According to PET-MAD-S 1.6 (machine-learned potential), ordered GeSe0.8Te0.2 in I4/mmm has a cell volume per atom of 23.3 Å^3/atom.
According to optB88-vdW, Ag2LiRhH6 in P-3m1 has a cell volume per atom of 12.4 Å^3/atom.
At the r2SCAN level, zinc-blende CdS in F-43m (+0.75% uniaxial strain along [111]) shows a cell volume per atom of 25.5 Å^3/atom. Experimentally, unstrained CdS (F-43m) has a volume of 24.81 Å³/atom (diffraction).
At the mBEEF level, In3AlPSb3 in R3m shows a cell volume per atom of 31.1 Å^3/atom.
According to MS-B86bl, Au2SiSb in R-3m has a cell volume per atom of 19.8 Å^3/atom.
At the r²SCAN+D3(BJ)-ATM level, SrCaMo2O8 in I-4 shows a cell volume per atom of 13.7 Å^3/atom.
According to PBEsol, In2Sc2AlN5 in R3m has a cell volume per atom of 11.1 Å^3/atom.
At the rev-vdW-DF2 level, Li3Tl in Fm-3m (under biaxial strain of +1% in the (111) plane) shows a cell volume per atom of 19.0 Å^3/atom. When unstrained Li3Tl (Fm-3m) is measured, the volume is 18.55 Å³/atom (diffraction).
According to r2SCAN, Hg3SeTe2 in Imm2 has a cell volume per atom of 33.4 Å^3/atom.
At the r2SCAN level, In3GaP3Sb in R3m shows a cell volume per atom of 26.5 Å^3/atom.
At the r2SCAN level, beta-Ge3N4 in P63/m shows a cell volume per atom of 12.3 Å^3/atom.
According to LDA, TaSiP in P4/nmm has a cell volume per atom of 14.7 Å^3/atom.